Task: estimate the PBEsol result for As substituting for Te in NiAs-type MgTe (space group P63/mmc) (1 in 24).
Answer: substitution energy 1.53 eV

Task: estimate the MACE-MPA-0 (machine-learned potential) result for tetragonal Ir$_{4}$MgSn$_{3}$Sr$_{2}$ (space group #115).
Answer: K$_{0}$ 93 GPa

Task: estimate the r2SCAN result for Te substituting for Br in Pb2As3O6Br (space group P21/m) (1 in 4).
Answer: substitution energy 2.57 eV

Task: estimate the PBEsol result for the (11$\bar{2}$0) face of trigonal AlCu$_{2}$FeO$_{4}$ (space group #164) (4.2 Å slab).
Answer: highest spin magnetic moment among all atomic sites 2.894 μ_B

Task: estimate the r2SCAN result for Al replacing Si (Al$_{\mathrm{Si}}$) in CrB-type zirconium monosilicide (1 in every 12 substituted).
Answer: cell parameter a 3.773 Å, length of lattice vector b 9.997 Å, length of lattice vector c 3.774 Å, doped-site bond distance d$_{avg}$, averaged over the 9 nearest neighbours 2.754 Å and change in cell volume per atom 0.995 %

Task: estimate the r2SCAN result for neutral antisite Al on the Co sublattice (Al$_{\mathrm{Co}}$) in trigonal Al$_{11}$Co (space group #164) (in the cobalt-rich limit, using a cell of 48 atoms) (remark: doubtful).
Answer: defect formation enthalpy ΔH$_{f}$ 0.71 eV

Task: estimate the vdW-DF2 result for tetragonal Al$_{2}$Co$_{4}$NbTi (space group #115).
Answer: average DOS within approximately ±0.4 eV of the Fermi level 0.871 states/eV per atom

Q: What does r2SCAN+rVV10+SOC give for Ag replacing In (Ag$_{\mathrm{In}}$) (11-fold site) in hexagonal Au$_{4}$BaIn$_{6}$ (space group #187) (1 in every 18 substituted) (remark: doubtful: it includes the strain energy of another functional's geometry)?
A: The substitution energy is 0.22 eV.

Q: What does r2SCAN give for an atomically thin sheet of ordered GaTe$_{0.5}$S$_{0.5}$?
A: The cell parameter a is 3.870 Å, the length of lattice vector b is 6.621 Å and the out-of-plane distance between the outermost atoms is 5.176 Å.

Q: What does r2SCAN+rVV10 give for the (110) face of tetragonal CdMg$_{2}$N$_{2}$ (space group #139) (6.6 Å slab)?
A: The ionisation energy is 4.38 eV.

Q: What does r2SCAN+SOC give for neutral antisite Rh on the In sublattice (Rh$_{\mathrm{In}}$) in tetragonal InPtRh$_{2}$ (space group #123) (32-site supercell)?
A: The average DOS within approximately ±0.4 eV of the Fermi level is 0.903 states/eV per atom.

Task: estimate the HSE06 result for the (110) face of monoclinic lead hafnate (space group #12) (7.5 Å slab).
Answer: computed band gap 3.91 eV
Measurements on bulk PbHfO3 (perovskite, Pbam) find a band gap of 3.4 eV (optical measurement).

Q: What does HSE06 give for the (001) face of orthorhombic NbPtSi (space group #62) (7.4 Å slab)?
A: The work function φ is 4.50 eV.

Task: estimate the r2SCAN result for a neutral In vacancy defect (v$_{\mathrm{In}}$) in orthorhombic Al$_{2}$InNP$_{2}$ (space group #44) (30-site supercell).
Answer: computed largest energy gap near the Fermi level 1.124 eV and computed energy of the lowest unoccupied state relative to the highest occupied state 0.082 eV

Q: What does HSE06 give for the (11-20) surface of ZnGeN2 (space group R3m) (6.4 Å film)?
A: The computed band gap is 1.82 eV.
Experiment gives bulk ZnGeN2 (orthorhombic, Pna21) a band gap of 3.3 eV (direct).

Q: What does MACE-MPA-0 (machine-learned potential) give for tetragonal AgCu$_{2}$Mg (space group #119) (remark: without LO-TO splitting)?
A: The top zone-centre optical mode is 259 1/cm.